Calculations on monoclinic Na<sub>2</sub>CO<sub>3</sub> with DFT (r2SCAN) (remark: without LO-TO splitting) yield an ω<sub>max</sub>(Γ) of 1458 cm⁻¹. As measured, Na2CO3 (C2/m) has a highest zone-centre phonon of 1425 cm⁻¹ (film, 80 K, infrared absorption).
Calculations on InVO3 (R3c) with PET-OMat-S (machine-learned potential) yield an atomic volume of 12 Å3/atom.
With hybrid DFT (HSE06), we obtain for Ge<sub>3</sub>Si<sub>2</sub> (#160) a calculated smallest direct gap of 1.301 eV.
Calculations on SnC2O6 (C2) with DFT (PBEsol) yield a crystallographic density D<sub>x</sub> of 4.456 g/cm3, a mean distance to the closest neighbouring atom of 1.446 Å, a cell length a of 8.639 Å, a lattice constant b of 4.081 Å, a c-axis length of 5.048 Å and a cell angle beta (conventional cell) of 91.21 °.
Calculations on wurtzite GaN (P63mc) with HSE06@PBE yield a calculated VBM–CBM gap of 2.9 eV. Experimentally, GaN (P63mc) has a band gap of 3.36 eV (hexagonal, 300 K).
With DFT (PBE), we obtain for TiNiAl2 (I4/mmm) an atomic volume of 14 Å3/atom.
Calculations on Au<sub>3</sub>CuNi<sub>2</sub>Sn<sub>2</sub> (#38) (-3.6% [100] uniaxial strain) with PET-OMat-S (machine-learned potential) yield an atomic volume of 17 Å3/atom.
With SevenNet-0 (machine-learned potential), we obtain for Ta<sub>2</sub>WRu<sub>9</sub> (#123) ((001)-plane biaxial strain: +1%) an E<sub>strained</sub> − E<sub>unstrained</sub> of 1.272 meV/atom and a mean in-plane stress (negative in compression) of 1.356 GPa.
With DFT (PBE), we obtain for NaLuPd<sub>6</sub>O<sub>8</sub> (#200) an atomic volume of 12 Å3/atom.
With PET-MAD-S 1.6 (machine-learned potential), we obtain for cubic CsPbBr3 (Pm-3m) (-1.5% uniaxial strain along [110]) an E<sub>strained</sub> − E<sub>unstrained</sub> of 0.465 meV/atom and a σ (uniaxial, tension positive) of -0.238 GPa.
Calculations on rock-salt TaC (-0.75% [111] uniaxial strain) with DFT (PBEsol) yield an atomic volume of 11 Å3/atom. In the lab, unstrained TaC (Fm-3m) shows a volume of 11.04 Å³/atom (diffraction).
Calculations on CuTaS3 (Pnma) (+1% biaxial strain in the (001) plane) with WC yield a calculated smallest direct gap of 0.539 eV. When CuTaS3 (Pnma) is measured, the optical gap is 1.0 eV (roughly, at an unstated temperature, by diffuse reflectance, on a powder).
With DFT (PBE), we obtain for HgCd<sub>3</sub>S<sub>4</sub> (#8) (in the unit cell of HgZn<sub>3</sub>S<sub>4</sub>) a CBM effective mass of 0.15 m₀.
With DFT (LDA), we obtain for Ga<sub>2</sub>PAs (#156) (-0.8% [0001] uniaxial strain) a CBM effective mass of 0.17 m₀.
With DFT (PBEsol), we obtain for Ba<sub>2</sub>ZrSnO<sub>6</sub> (#225) (applied [001]–[110] shear of +3.6%) an E<sub>strained</sub> − E<sub>unstrained</sub> of 5.134 meV/atom and a shear component of the stress tensor of 3.206 GPa.
With RPBE, we obtain for TaNbMo<sub>2</sub>Co<sub>8</sub> (#156) (remark: doubtful: it includes the strain energy of another functional's geometry) an enthalpy of formation of 0.0 eV atom⁻¹.